orthorhombic ReOs2 (Pnma, No. 62) | r²SCAN | density 22.07 g/cm³ | cohesive energy 8.01 eV/atom | states at Fermi level 0.623 per eV per atom
Ruddlesden-Popper Sr3Cr2O7 (I4/mmm) | GGA-PBE | density 5.36 g/cm³ | energy above competing phases 8 meV/atom | cohesive energy 5.38 eV/atom | states at Fermi level 0.54 per eV per atom
lonsdaleite (C) (P63/mmc) | HSE06 | computed band gap 4.35 eV [observed: C (diamond, Fd-3m): band gap 5.45 eV]
scheelite-type potassium periodate | r2SCAN+rVV10 | density 3.84 g/cm³ | cohesive energy 3.10 eV/atom [observed: density 3.618 g/cm³ (tetragonal, H0_4)]
orthorhombic Ba3GeSe (Cmcm, No. 63) | r2SCAN+rVV10 | volume 40.1 Å³ per atom
cubic CaNi (Pm-3m, No. 221) | r²SCAN | largest atomic moment 0.52 μB | magnetisation 0.06 T | size of the spin polarisation at Fermi level 44 % | lead of parallel spins over the best other order 3.8 meV per magnetic atom
monoclinic Fe3CrO6 (Cm, No. 8), transition: Curie | r2SCAN linear response | Curie-Weiss temperature by linear response -1369 K
BaS2O7 (Imm2) | HSE06 | net magnetic moment 0.00 μB per atom
orthorhombic Cu3PSeS3 (Pmn21, No. 31) | DD-r2SCANH with spin-orbit coupling | computed band gap 2.06 eV [observed: band gap 2.06 eV (photoelectrochemical analysis)]
CsRbMgPb (P4/nmm) | r²SCAN | net magnetic moment 0.00 μB per atom
tetragonal YSc2Ge (P4/mmm, No. 123) | r²SCAN | density 4.42 g/cm³ | energy above competing phases 44 meV/atom | cohesive energy 4.61 eV/atom | states at Fermi level 0.86 per eV per atom
monoclinic K2Tl8Se5 (C2, No. 5) | r2SCAN+rVV10 | energy above competing phases 22 meV/atom